Computed values

PET-OMat-S (machine-learned potential) predicts that the (001) face of Al$_5$Ni$_2$ (C2/c) (9.9 Å thick film) has a surface energy σ of 1.50 J/m². TM predicts that the (110) face of Cs$_3$H$_6$Ir (Fm-3m) (9.5 Å thick film) (remark: doubtful: it includes the strain energy of another functional's geometry) has a surface energy σ of 0.39 J/m². HSE06 gives CdAuIn (F-43m) a theoretical electronic band gap of 0.00 eV. HSE06 gives a (101) film of AsBaCaF (slab thickness of about 8 Å, surface indexed in the ordered cell) a theoretical E$_g$ (direct) of 2.091 eV. HSE06 gives the (110) face of Ga$_6$La$_2$Ni (Fm-3m) (12.5 Å thick film) a theoretical electronic band gap of 0.00 eV. HSE06 predicts that the (001) face of S$_2$Se$_2$V$_5$ (C2/m) (12.9 Å thick film) has a workfunction of 3.77 eV. PBE0 predicts that AsAu$_2$KSe$_4$ (I222) has a theoretical electronic band gap of 1.93 eV. r2SCAN gives Cd$_4$SeTe$_4$Zn (Cm) a reciprocal of the direction-averaged inverse hole effective mass of 0.224 m_0. r²SCAN+rVV10 predicts that a sheet of MoS$_8$W$_3$ (Pm) (2 monolayers) (remark: doubtful) has an ionisation energy of 5.57 eV. BEEF-vdW gives TiCoSi (P-62m) a R(589 nm) of 56.60 %, a n at 589 nm of 3.511, an optical extinction coefficient at a wavelength of 589 nm of 3.465, a n at 193 nm of 1.843 and an optical extinction coefficient at a wavelength of 193 nm of 2.021. PBEsol predicts that GaHfSc$_2$ (P4/mmm) has a bulk modulus B of 85 GPa. r2SCAN gives Ru$_\text{Ir}$ (next to 6 Ir, 4 Mg and 4 Zr) in Ir$_3$MgZr$_2$ (P4/mmm) (substituted fraction x = 1/12) a cell length a of 3.307 Å, a c lattice constant of 9.311 Å, a mean dopant–neighbour distance over the 14 closest atoms of 2.978 Å and a relative change in mean atomic volume of -0.242 %. r2SCAN gives the (010) face of BiCsRbTl (Imm2) (15.7 Å thick film) a theoretical electronic band gap of 0.21 eV. HISS gives neutral V$_\text{Ba}$ in BaLiSb (P6$_3$/mmc) (24 atoms per supercell) (remark: doubtful) a cell spin magnetic moment of 0.500 Bohr magnetons and a maximum local spin moment of 0.139 Bohr magnetons. r2SCAN predicts that the (11-20) face of Cl$_6$KLiPd (P312) (9.4 Å thick film) has an electron affinity (EA) of 7.01 eV. As measured, CaClFeO2 (C2/m) has a volume of 16.21 Å³/atom (diffraction). r2SCAN predicts that CaClFeO$_2$ (C2/m) has an atomic volume of 16.4 A^3/atom. HSE06 predicts that the (0001) face of AgPt$_2$Te$_3$ (P-3m1) (10.3 Å thick film) (remark: doubtful) has a theoretical E$_g$ (direct) of 0.575 eV. r2SCAN gives Te$_\text{Se}$ in CuSc$_2$Se (P2$_1$/m) (substituted fraction x = 1/8) a cell length a of 3.740 Å, a unit-cell edge length b of 3.886 Å, a c lattice constant of 10.86 Å, a mean dopant–neighbour distance over the 6 closest atoms of 2.863 Å and a relative change in mean atomic volume of 1.717 %. HISS gives the (001) face of GaKSe$_2$ (C2/c) (10.7 Å thick film) an ionisation energy of 6.29 eV. HSE06 gives the (100) face of Cd$_3$Mg$_2$Se$_2$Te$_3$ (Imm2) (4.5 Å thick film) an ionisation energy of 6.08 eV. MACE-MPA-0 (machine-learned potential) gives Cu2HgIn2S5 (Cm) an E$_{form}$ of -0.42 eV/atom. OFR2 gives Ta$_\text{Te}$ in Fr$_4$O$_5$Te (I4) (substituted fraction x = 1/4) a cell spin magnetic moment of 1 Bohr magnetons. EAM (force field) gives AuCu2 (I4/mmm) an atomic volume of 13.4 A^3/atom. MACE-MPA-0 (machine-learned potential) predicts that neutral P$_\text{i}$ in Al$_7$As$_5$P$_2$ (I-4m2) (70-atom cell, μ$_i$ = μ$_i$(pure element)) has a defect formation enthalpy ΔH$_f$ of 2.34 eV.